Calculated properties

GGA-PBEsol run on TeO3 (No. 167), +0.8% [0001] uniaxial strain finished: cell volume per atom = 11.8 Å^3/atom [experimental value: unstrained TeO3 (R-3c): volume 11.27 Å³/atom (diffraction)]
r²SCAN run on PtLi2In (No. 123) finished: cell volume per atom = 15.9 Å^3/atom
LDA run on elpasolite Cs2KAlF6 (Fm-3m) finished: cell volume per atom = 16.1 Å^3/atom
r²SCAN run on Mg2CdP2 (P3m1) finished: cell volume per atom = 19.9 Å^3/atom
PET-OMat-S (machine-learned potential) run on RbTlCuAuI4 (C2), +0.5% uniaxial strain along [100] finished: cell volume per atom = 43.0 Å^3/atom
HSE run on Ag5Cu3 (P4/mmm), -0.75% uniaxial strain along [110] finished: cell volume per atom = 15.6 Å^3/atom
AM05 run on HfIr (No. 51) finished: cell volume per atom = 16.9 Å^3/atom
PET-MAD-S 1.6 (machine-learned potential) run on BaSrPF (No. 129) finished: cell volume per atom = 27.7 Å^3/atom
HSE run on ordered AuHgScTe0.5S2.5 (No. 1) finished: cell volume per atom = 26.6 Å^3/atom
optB88-vdW run on ordered Hf0.5Zr0.5SnAs (No. 99) finished: cell volume per atom = 22.3 Å^3/atom
LDA run on MgScCu4 (No. 216) finished: cell volume per atom = 13.7 Å^3/atom
PBEsol+D3(BJ) run on Hg2Ge2P3Bi (No. 5) finished: cell volume per atom = 24.0 Å^3/atom